Calculated properties

At the PBEsol level, Ca1 S4 Sr3 (space group P4/mmm, #123) shows a computed energy band gap of 2.3 eV.

At the PBEsol level, Al1 Ga1 Lu2 O12 W2 (space group P-3, #147) shows a computed energy band gap of 3.4 eV.

At the HSEsol level, Cu3AsSe4 (space group P-43m) shows a computed energy band gap of 0.0 eV. When Cu3AsSe4 (I-42m) is measured, the band gap is 0.88 eV (298 K).

At the HSE06 level, Mg4GeS2O3 (space group Cm) shows a computed energy band gap of 3.0 eV.

According to r2SCAN, SbNO (space group Cc) (+0.5% biaxial strain in the (001) plane) has a computed energy band gap of 1.8 eV.

According to r2SCAN, Al2 Mo1 Rh3 (space group P4/mmm, #123) has a computed energy band gap of 0.0 eV.

According to HSE06, Cu2 S2 Sn1 Te2 Zn1 (space group Fmm2, #42) (at 8 GPa) has a computed energy band gap of 0.6 eV.

According to HISS, Ca1 O6 Sn2 Sr1 (space group Pmc2_1, #26) has a computed energy band gap of 4.8 eV.

At the r2SCAN+rVV10 level, Hf3 Se4 Te2 (space group P3m1, #156) shows a computed energy band gap of 0.0 eV.

At the HSE06 level, Cu1 In4 S1 Sb4 (space group R3m, #160) shows a computed energy band gap of 0.0 eV.

According to PBEsol, ZrSnO4 (space group I-4m2) has a computed energy band gap of 3.2 eV.

According to WC, Cu1 Mg1 Pt6 (space group Fm-3m, #225) has a computed energy band gap of 0.0 eV.

According to DSH, Cd1 Hg2 Se5 Zn2 (space group I-4m2, #119) has a computed energy band gap of 1.2 eV.

At the EV93 level, C1 Ge7 (space group Pmm2, #25) shows a computed energy band gap of 0.0 eV.

At the r2SCAN level, KIF2 (space group P63/mmc) shows a computed energy band gap of 2.1 eV.

At the HSE06+D3(BJ) level, Bi3 O2 S3 (space group I4/mmm, #139) shows a computed energy band gap of 0.8 eV.

According to LDA, Ga2AlBP4 (space group Amm2) has a computed energy band gap of 0.8 eV.

At the HSE06 level, Bi2 Hf3 (space group R-3m, #166) shows a computed energy band gap of 0.0 eV.

At the HSE06 level, In2SbAs (space group P4/mmm) shows a computed energy band gap of 0.0 eV. As measured, InAs0.50Sb0.50 (alloy, zinc blende, F-43m) has a band gap of 0.11 eV (film, 5 K, magneto-infrared transmission).

At the BEEF-vdW level, Al1 Ge2 In1 (space group P4/mmm, #123) shows a computed energy band gap of 0.0 eV.

According to HISS, C1 N1 Ti2 (space group I4_1/amd, #141) has a computed energy band gap of 0.0 eV.

At the HISS level, Nb2 P4 W1 Zr1 (space group Pmm2, #25) shows a computed energy band gap of 0.0 eV.

At the GW (G0W0@HSE06) level, O2 Se1 (space group Aea2, #41) shows a computed energy band gap of 4.0 eV.

At the HSE12s level, Ag2 Se2 Sr1 (space group P-3m1, #164) shows a computed energy band gap of 1.6 eV.